| compound | space group | case | theory | remark | result | experimental value |
|---|---|---|---|---|---|---|
| Be2Cd2SeS3 | Pm | - | GLLB-SC | - | effective mass of electrons 0.27 m_e | - |
| monoclinic Au2HgSiS2Se2 | C2, No. 5 | - | SCAN | doubtful: it includes the strain energy of another functional's geometry | formation enthalpy -0.3 eV atom⁻¹ | - |
| CaCoF6 | R-3m | on the lattice of BaCoF6 | r2SCAN+rVV10 | - | largest local magnetic moment (spin contribution) 3.472 μ_B | - |
| monoclinic TaNbPt2Pd8 | C2/m, No. 12 | +4.5% strain along the [100] axis, no transverse cell relaxation | mBEEF | - | calculated energy gap 0.0 eV | - |
| hexagonal delafossite ScCuO2 | - | - | GGA-PBEsol | - | calculated E_g (direct) 2.345 eV | ScCuO2 (3-layer polytype, R-3m): optical gap = 3.88 eV (powder, UV-vis absorption spectra) |
| Hf2Pt2Se7Te | P3m1 | - | r2SCAN+rVV10 | without LO-TO splitting | highest-frequency Γ mode without LO–TO splitting 230 1/cm | - |
| chalcopyrite CuAlSe2 | I-42d, No. 122 | - | LDA | - | volume 21 Å³/atom | volume = 21.54 Å³/atom (diffraction) |
| ZrZnIn | P63/mmc | - | HSE | - | density of states within about 0.2 eV of the Fermi energy 0.750 states/eV per atom | - |
| monoclinic La2Zn2AsP | C2/m, No. 12 | - | r²SCAN | - | calculated density 6.556 g/cc; mean nearest-neighbour distance 2.644 Å; a 18.99 Å; lattice parameter b 4.136 Å; lattice parameter c 7.164 Å; ∠(a, c) of the conventional cell 112.1 degrees | - |
| ZrAuAg2 | I-4m2 | - | LDA | - | density of states within about 0.2 eV of the Fermi energy 0.665 states/eV per atom; mean carrier speed at the Fermi energy 4.195 10⁵ m/s | - |
| tetragonal LaRu2Sb2 | I4/mmm, No. 139 | - | WC | - | lowest Γ-point phonon frequency excluding acoustic modes (imaginary reported as negative) 79.10 1/cm | - |
| CsZnP | P63/mmc | - | GGA-PBEsol | doubtful | mean clamped-ion dielectric constant 8.901; n_avg (long-wavelength limit, mean over directions) 2.983 | - |
| tetragonal TiRu5Si4 | P4/mmm, No. 123 | - | r²SCAN | - | formation enthalpy -0.7 eV atom⁻¹ | - |
| rhombohedral LiNbTeO6 | R3, No. 146 | - | GGA-PBEsol | - | volume 11 Å³/atom | - |
| rhombohedral RbSnSb | R3m, No. 160 | - | HSE12s | - | calculated energy gap 0.7 eV | - |
| tetragonal SrLaGe4 | I-4m2, No. 119 | - | r2SCAN+D3(BJ) | - | density of states within about 0.2 eV of the Fermi energy 0.337 states/eV per atom | - |
| tetragonal In4Ga3AlP8 | P-4m2, No. 115 | - | r²SCAN | - | formation enthalpy -0.5 eV atom⁻¹ | - |
| RbBrF2 | R-3m | -2.25% biaxial strain in the (0001) plane, other dimensions held | HISS | - | calculated E_g (direct) 5.554 eV | - |
| hexagonal Cu7Al | P-6m2, No. 187 | in the Zn7Al lattice | HISS+SOC | - | density of states within about 0.2 eV of the Fermi energy 0.216 states/eV per atom | - |
| monoclinic Hg2Ge2P3Bi | C2, No. 5 | - | PET-MAD-S 1.6 (machine-learned potential) | - | formation enthalpy 0.1 eV atom⁻¹ | - |
| trigonal ZnCd5Te6 | P31m, No. 157 | - | HSE | - | calculated energy gap 1.6 eV | - |
| monoclinic Hg4Zn2SeTe5 | Cm, No. 8 | - | HISS | - | calculated energy gap 0.7 eV | - |
| rhombohedral Zr5SiN8 | R-3m, No. 166 | - | PBE0 | - | θ_D from elastic constants 542.1 K | - |
| BiSb3Se4Te2 | Cm | - | r2SCAN+D3(BJ) | - | calculated density 6.464 g/cc; mean nearest-neighbour distance 2.885 Å; a 19.97 Å; lattice parameter b 4.136 Å; lattice parameter c 7.177 Å; ∠(a, c) of the conventional cell 96.88 degrees | - |